Calculations on L12 AgPt3 [Pm-3m, No. 221] (uniaxially strained by +2.25% along [111]) with M11-L yield a computed band gap of 0.00 eV.
With HSEsol, we obtain for triclinic Br22C10 [P-1, No. 2] (-1.6% (100) biaxial strain) a computed band gap of 0.00 eV.
With PBEsol, we obtain for cubic NiSeTe [P2_13, No. 198] a computed band gap of 0.00 eV.
Calculations on Rb2ZrBr5Cl [I4mm] with DD-RSH-CAM yield a computed band gap of 5.49 eV.
With HSE06+D3(BJ), we obtain for trigonal Pt3S3Se5Ta [P3m1, No. 156] a computed band gap of 0.00 eV.
With vdW-DF-cx, we obtain for triclinic intermetallic La2Y3PdPt [P-1, No. 2] (+0.75% (001) biaxial strain) a computed band gap of 0.00 eV.
Calculations on tetragonal intermetallic MnRu2PtNi4 [P4/mmm, No. 123] (lattice parameters set to MnFe2PtNi4 values) with LDA yield a computed band gap of 0.00 eV.
Calculations on orthorhombic AlAsIn2Sb2 [F222, No. 22] (uniaxially strained by +3% along [001]) with HSE06 yield a computed band gap of 0.00 eV.
With PBEsol, we obtain for rhombohedral zinc gadolinium oxide ZnGd3O [R-3m, No. 166] a computed band gap of 0.00 eV.
Calculations on cubic BaNaNbO6Sn [F-43m, No. 216] with PBEsol yield a computed band gap of 3.37 eV.
Calculations on MnWSe4 [P2/c] with HSE06 yield a computed band gap of 0.00 eV.
Calculations on tetragonal francium cesium platinum hydride FrCsPtH2 [P4/nmm, No. 129] with HSE06 yield a computed band gap of 2.13 eV.
With HSE06, we obtain for cubic magnesium telluride MgTe [F-43m, No. 216] (uniaxially strained by -1.5% along [111]) a computed band gap of 3.20 eV. Measurements on unstrained MgTe (F-43m) find a band gap of 3.6 eV.
With HLE16, we obtain for AgAuZnSiTe4 [I-4] a computed band gap of 0.50 eV.
With LDA, we obtain for orthorhombic CH2ClI [Pna2_1, No. 33] (+0.5% (001) biaxial strain) a computed band gap of 3.51 eV.
Calculations on orthorhombic strontium palladium fluoride SrPdF5 [Immm, No. 71] with PBEsol yield a computed band gap of 0.00 eV.
With r2SCAN, we obtain for orthorhombic intermetallic MoCoPt2 [Pmm2, No. 25] (parallel magnetic moments) a computed band gap of 0.00 eV.
Calculations on AgF3 [C2/m] with r2SCAN+D3(BJ) (remark: doubtful: a missing or small moment may come from starting with too little spin, or none) yield a computed band gap of 0.00 eV.
With rVV10, we obtain for monoclinic benzene (C6H6) a computed band gap of 4.06 eV.
With AM05, we obtain for tetragonal intermetallic Ti5Fe4Rh [P4/mmm, No. 123] a computed band gap of 0.00 eV.
With HSE06+D3(BJ), we obtain for orthorhombic As2B3In3N4 [Amm2, No. 38] a computed band gap of 0.00 eV.
With PBEsol, we obtain for cubic intermetallic Y4Ir7Pb6 [Im-3m, No. 229] (lattice parameters set to Y4Ir7Ge6 values) a computed band gap of 0.00 eV.
With PBEsol, we obtain for rhombohedral H4La2Se [R-3m, No. 166] a computed band gap of 1.87 eV.
With QSGW, we obtain for monoclinic CdO7Si2Zr [C2, No. 5] a computed band gap of 7.14 eV.